Computed values

PET-MAD-S 1.6 (machine-learned potential) predicts that V2CuGa (P21/m) has a formation energy of -0.1 eV per atom.

PET-OMat-S (machine-learned potential) gives Hf₆Sb₂As (P6̄2m, hexagonal) a shear modulus (Hill average) of 46.81 GPa, a Young's modulus (Hill average) of 124.6 GPa, an elastic constant C11 of 175.5 GPa, an elastic constant C12 of 92.70 GPa, an elastic constant C13 of 103.3 GPa and an elastic constant C33 of 157.0 GPa.

HSE06 predicts that Cd4HgO5 (I4/m) has a theoretical band gap of 0.0 eV.

SevenNet-0 (machine-learned potential) predicts that neutral Ar at an interstitial site (Arᵢ) in Sc₃ZnO (Pm3̄m, cubic) (pure-element reservoirs, 40-atom supercell) has a formation energy of 1.5 eV.

rVV10 gives Br at the Se position (BrSe) (site 5 of 5) in Zr₂Sn₃S₅Se₅ (P3m1, trigonal) (substitution level 1/15) (remark: doubtful) a net spin moment of the cell of 0.405 μB and a largest spin moment on one atom of 0.071 μB.

PBEsol+D3 predicts that Zn at the In position (ZnIn) (site 1 of 5) in In₅GaP₅As (Cm, monoclinic) (substitution level 1/15) has a theoretical widest gap near the Fermi level of 0.442 eV and a theoretical gap between filled and empty levels of 0.000 eV.

HSE06 gives a (101) thin film of Sc₅Pd₄Al (t_film ≈ 10 Å, surface ∥ parent {510}_cubic, outermost Pd → Au) a work function of 3.7 eV.

r2SCAN gives the (0001) surface of VPd3 (P63/mmc) (4.4 Å film) a surface energy of 1.6 J/m².

HISS predicts that a neutral missing Cu atom (VCu) in Ni₄CuAl₃ (P4/mmm, tetragonal) (calculated in a cell of 32 atoms) has a density of states within about 0.4 eV of the Fermi level of 0.290 states/eV per atom.

HISS gives NaGdCoWO₆ (P2₁, monoclinic) a largest spin moment on one atom of 6.931 μB.

As measured, Lu2Si2O7 (C2/m) has an optical gap of 7.15 eV (10 K, exciton peak in synchrotron VUV luminescence excitation). mTASK predicts that β-Lu₂Si₂O₇ has a theoretical widest gap near the Fermi level of 8.018 eV and a theoretical gap between filled and empty levels of 8.018 eV.

MS2 predicts that CaSnF₆ (0 0 1) (Fm3̄m, cubic) (12.7 Å thick layer) (remark: doubtful: it includes the strain energy of another functional's geometry) has a surface energy of 0.3 J/m².

HSE06+D3(BJ) gives InHS (P1̄, triclinic) a theoretical widest gap near the Fermi level of 2.230 eV and a theoretical gap between filled and empty levels of 2.230 eV.

optB86b-vdW predicts that Mn₂TiS₄ (1 1 0) (C2/m, monoclinic) (9.4 Å thick layer) has a density of states within about 0.2 eV of the Fermi level of 0.621 states/eV per atom, a spin polarisation near the Fermi level of -9.19 % and a largest spin moment on one atom of 3.159 μB.

r2SCAN gives Na at the Hg position (NaHg) in AgCuHgGeTe₄ (I4̄, tetragonal) (substitution level 1/5) a substitution energy of -1.1 eV.

r2SCAN predicts that the (001) surface of SrPtH4 (Immm) (10.5 Å film) has an electron affinity of 3.9 eV.